Simulation summary

With WC, we obtain for Ba5Sb2OSe (P4/mmm) (remark: doubtful: it includes the strain energy of another functional's geometry) a formation energy of -1.61 eV/atom.

With DFT (PBEsol), we obtain for TlNbO4 (Pnc2) (remark: without LO-TO splitting) a highest zone-center phonon of 807 cm-1.

As measured, unstrained TaPd2 (Immm) has a volume of 15.36 Å³/atom (diffraction). Calculations on TaPd<sub>2</sub> (Immm, orthorhombic) (+2.4% biaxial strain in the (001) plane) with PET-OMat-S (machine-learned potential) yield a volume of 16.3 Å³/atom.

With DFT (PBEsol), we obtain for Rb2PdHg2Cl8 (C2/m) a static dielectric constant of 9.3.

With r2SCAN meta-GGA, we obtain for Mo<sub>4</sub>C<sub>3</sub> (I4/mmm, tetragonal) a density of 8.781 g/cm³, a mean distance to the nearest neighbour of 2.104 Å, a lattice constant a of 4.317 Å, a lattice constant c of 8.518 Å and a mean distance from the Mo site to its first shell of neighbours of 2.143 Å.

Calculations on TaAl (P4/nmm, tetragonal) (on the lattice of WAl) with HSE06 hybrid DFT yield a density of states within about 0.2 eV of the Fermi level of 0.557 states/eV per atom and a mean Fermi velocity of 5.791 10⁵ m/s.

Calculations on Rb<sub>2</sub>PbSb<sub>2</sub> (Ibam, orthorhombic) with HSE06 hybrid DFT yield a formation energy of -0.31 eV/atom.

With r2SCAN meta-GGA, we obtain for FeZn<sub>2</sub> (Cmcm, orthorhombic) a density of states within about 0.2 eV of the Fermi level of 0.317 states/eV per atom, a spin polarisation near the Fermi level of -16.23 % and a largest spin moment on one atom of 2.729 μB.